Computed values

InPt$_{2}$F$_{8}$ (space group C2/m), +2% biaxial strain in the (010) plane by r2SCAN+SOC => density of states within about 0.4 eV of the Fermi energy 0.216 states/eV per atom
Tl3AsO4 (space group P63) by r²SCAN => maximum zone-centre phonon frequency ω$_{max}$ of the modelled cell 797.5 1/cm
Cd$_{2}$RaP$_{2}$ (space group P$\bar{3}$m1) by PBEsol => electron effective mass m* 0.07 m_e
NiGe (space group P213) by MS-PBEl (remark: doubtful: the average over energy may be far from the value at the Fermi level itself, and can even change the other way) => density of states within about 0.2 eV of the Fermi energy 0.397 states/eV per atom
K3Sc2AlSb3H3 (space group R3) by PBEsol => static dielectric constant κ 11.3
CuO (space group P4$_{2}$/mmc), -1.6% uniaxial strain along [100] by LDA (remark: without LO-TO splitting) => highest-frequency Γ mode without LO–TO splitting 554 1/cm; vs measured: unstrained CuO (monoclinic tenorite, C2/c): highest zone-centre phonon 633.5 cm⁻¹ (powder, in situ Raman)
GeC$_{7}$ (space group P$\bar{4}$3m) by PET-OMat-S (machine-learned potential) => volume per atom 7.2 Å³/atom
MgSc2GeO6 (space group P-3m1), +1.6% biaxial strain in the (0001) plane by LDA => E$_{strain}$ 3.594 meV atom⁻¹, mean in-plane stress (negative in compression) 3.202 GPa
CsKPbF6 (space group P3m1), -3% biaxial strain in the (0001) plane, other dimensions held by PBEsol => static dielectric constant κ 11.9
SnSc$_{2}$ (space group P6$_{3}$/mmc), on the lattice of Ti2Sn by r²SCAN => density of states within about 0.2 eV of the Fermi energy 1.190 states/eV per atom, polarization-averaged intraband plasma energy 3.860 eV, intraband plasma frequency ω$_{p}$ (E ∥ ab) 2.738 eV, ħω_p,c 5.451 eV, orientationally averaged ρλ figure of merit 10.36 10⁻¹⁶ Ω m², in-plane ρλ product 18.79 10⁻¹⁶ Ω m²
VTiGeSi$_{3}$ (space group C2) by HSE06 (remark: doubtful: it includes the strain energy of another functional's geometry) => ΔH$_{f}$ -0.46 eV per atom
Zn$_{4}$Hg$_{2}$S$_{3}$Se$_{3}$ (space group P3m1), -2% uniaxial strain along [0001] by LDA => volume per atom 21.8 Å³/atom
Ga$_{2}$SbBi (space group I$\bar{4}$2d) by PET-OMAD-S (machine-learned potential) => ΔH$_{f}$ -0.03 eV per atom
hexagonal MgB$_{2}$ by r²SCAN => volume per atom 9.6 Å³/atom; vs measured: volume 9.68 Å³/atom (diffraction)
ZnGaAg$_{2}$Sr (space group Imm2) by PET-OMAD-S (machine-learned potential) (remark: doubtful: it relaxed to a cell whose proportions differ from the given one's by over 8%) => volume per atom 21.1 Å³/atom
zinc-blende InP (space group F-43m), +2.4% shear strain between [110] and [001] by GFN1-xTB (tight binding) => E$_{strain}$ 1.566 meV atom⁻¹, τ 0.800 GPa
Ga$_{2}$Na$_{5}$ (space group R$\bar{3}$m) by PBEsol (remark: without LO-TO splitting) => highest-frequency Γ mode without LO–TO splitting 174 1/cm
Co4Al3Ge (space group P4/mmm), -3% biaxial strain in the (001) plane, other dimensions held by PBEsol => computed energy band gap 0.00 eV
Pt$_{2}$SSe$_{2}$Te (space group P3m1) by r2SCAN+rVV10 => volume per atom 22.4 Å³/atom
PbSrNa$_{2}$I$_{6}$ (space group R3) by PET-OMat-S (machine-learned potential) => ΔH$_{f}$ -1.33 eV per atom
Ag$_{3}$Mg$_{2}$Sr (space group P6/mmm) by WC (remark: doubtful: it includes the strain energy of another functional's geometry) => ΔH$_{f}$ -0.22 eV per atom
LaSeF (space group R$\bar{3}$m) by HSE06 => computed energy band gap 3.05 eV; vs measured: LaSeF (P4/nmm): band gap 2.2 eV
Li2MgSiSe3S (space group P1) by HSE06 => ΔH$_{f}$ -1.15 eV per atom
SnPt$_{2}$Ca$_{2}$ (space group Immm) by r²SCAN => electron-phonon resistivity at 300 K 23.0 μΩ cm